Calculated properties

SevenNet-0 (machine-learned potential) predicts that Al2Ga2P3As (P3m1) has an E_f of -0.49 eV/atom.
PET-MAD-S 1.6 (machine-learned potential) predicts that tetragonal Cs₂MgI₂Cl₂ (I4/mmm, tetragonal) has an average volume per atom of 37.2 A^3/atom.
r²SCAN predicts that hexagonal K₂HfH₆ (P6̄2m, hexagonal) has a cell parameter a of 6.317 angstrom, a length of lattice vector c of 3.257 angstrom, a D_calc of 3.875 g/cm3, a mean distance to the closest neighbouring atom of 2.137 angstrom, a d_min(K–first shell) of 2.643 angstrom and a maximum first-shell K–neighbour separation r_max of 2.728 angstrom.
r²SCAN gives tetragonal Hf₂Te (I4/mmm, tetragonal) an average volume per atom of 21.8 A^3/atom.
GGA-PBEsol predicts that tetragonal ScAl₂Si (I4/mmm, tetragonal) has an E_f of -0.46 eV/atom.
MS1 predicts that rhombohedral Y₃InS₆ (R3, rhombohedral) has a directionally averaged hole effective mass (harmonic mean) of 0.708 m_0.
r²SCAN gives tetragonal In₂BP₃ (I4̄m2, tetragonal) (+3% [001] uniaxial strain, lateral dimensions fixed) a mean distance to the closest neighbouring atom of 2.341 angstrom, a d_min(P–first shell) of 2.169 angstrom and a maximum first-shell P–neighbour separation r_max of 2.513 angstrom.
GGA-PBEsol predicts that monoclinic KHBr₂ (C2/c, monoclinic) (remark: without LO-TO splitting) has a maximum zone-center phonon frequency (no LO-TO splitting) of 1108 cm⁻¹.
GGA-PBEsol predicts that HP-Bi2O3 (P31c) (-0.8% biaxial strain in the (10-10) plane) has an ε(0) of 53.2. Experiment gives unstrained Bi2O3 (P21/c) a static permittivity of 18.2 (298 K, at 2 MHz).
GGA-PBEsol predicts that tetragonal Ba₃CaS₄ (P4/mmm, tetragonal) (remark: without LO-TO splitting) has a maximum zone-center phonon frequency (no LO-TO splitting) of 281 cm⁻¹.
PBEsol+SOC gives rhombohedral BaPd₄O₈ (R3̄m, rhombohedral) (remark: doubtful: a missing or small moment may come from starting with too little spin, or none) a DOS near EF (about ±0.4 eV) of 0.826 states/eV per atom.
r²SCAN+D3(BJ) gives TaWS2Se2 (P3m1) (+1% biaxial strain in the (0001) plane) a cell parameter a of 3.342 angstrom, a length of lattice vector c of 12.61 angstrom, a D_calc of 7.994 g/cm3, a mean distance to the closest neighbouring atom of 2.484 angstrom, a d_min(Se–first shell) of 2.546 angstrom and a maximum first-shell Se–neighbour separation r_max of 2.583 angstrom.
r²SCAN-L gives tetragonal HfSc₃Ga₄Sb₄ (I4mm, tetragonal) a DOS near EF (about ±0.4 eV) of 0.448 states/eV per atom.
SOGGA11 predicts that trigonal MgHgSe₂ (P3m1, trigonal) has an E_f of -0.73 eV/atom.
PET-OMat-S (machine-learned potential) predicts that cubic Li₃TaTe₄ (P4̄3m, cubic) has an average volume per atom of 37.0 A^3/atom.
GGA-PBEsol predicts that monoclinic SbTe₂ (C2/m, monoclinic) (at the lattice parameters of AsTe₂) has a DOS near EF (about ±0.2 eV) of 0.395 states/eV per atom.
rVV10 predicts that 1T-SnSe₂ has an average volume per atom of 27.0 A^3/atom. Measurements on it find a volume of 25.74 Å³/atom (diffraction).
r²SCAN gives orthorhombic Cu₂GeTe₃ (Imm2, orthorhombic) (-0.75% axial strain in the [001] direction) an average volume per atom of 26.8 A^3/atom.
r²SCAN predicts that ZnMg3SeTe3 (Pmm2) has a calculated energy band gap of 2.11 eV.
LDA predicts that AuCu2In (P4/mmm) has a DOS near EF (about ±0.2 eV) of 0.267 states/eV per atom and a mean magnitude of the group velocity on the Fermi surface of 11.41 10⁵ m/s.
PET-OMat-S (machine-learned potential) predicts that cubic MgZrIrAl (F4̄3m, cubic) has an E_f of -0.65 eV/atom.
GGA-PBEsol gives tetragonal Pt₃Ni₂Cd (P4/mmm, tetragonal) a lowest ω_opt(Γ) (< 0 if imaginary) of 63.10 cm⁻¹.
SCAN0 gives orthorhombic Na₂ZnSiS₂Se₂ (Fmm2, orthorhombic) (ε_biax = +2.4% in the (010) plane, all other strains zero) a calculated lowest direct bandgap of 3.370 eV.
r²SCAN predicts that rhombohedral Mg₃Cu₃In (R3̄m, rhombohedral) has a room-temperature resistivity of 8.3 micro-ohm cm.
HSE predicts that Pd2PtSn (P4/mmm) (remark: without LO-TO splitting) has a maximum zone-center phonon frequency (no LO-TO splitting) of 199 cm⁻¹.
r²SCAN+D3(BJ) predicts that rhombohedral MgGa₂SnO₆ (R3, rhombohedral) has a CBM effective mass of 0.27 m_0.
HSE gives tetragonal ZrIr₂Zn (P4/mmm, tetragonal) an E_f of -0.82 eV/atom.
PET-OMAD-S (machine-learned potential) gives hexagonal BaSb (P6̄m2, hexagonal) a c44 of 16.78 GPa, a Poisson's ratio νH in the Hill approximation of 0.293, a longitudinal sound velocity vl (polycrystalline) of 3.001 km s⁻¹, an isotropic aggregate VS of 1.623 km s⁻¹ and a Debye temperature from elastic constants of 155.9 K.
M06-SX gives Pb3CdSe2Te2 (R3m) (on the lattice of Hg3CdSe2Te2) a calculated lowest direct bandgap of 0.858 eV.
GGA-PBEsol gives tetragonal Li₂HfZn₃ (P4/mmm, tetragonal) a lowest ω_opt(Γ) (< 0 if imaginary) of 78.46 cm⁻¹.
GGA-PBEsol predicts that tetragonal KRbRuS₂Cl₄ (I4̄m2, tetragonal) has an E_f of -0.92 eV/atom.
TASK predicts that tetragonal CsRbCa₂P₂ (P4mm, tetragonal) has a CBM effective mass of 0.86 m_0.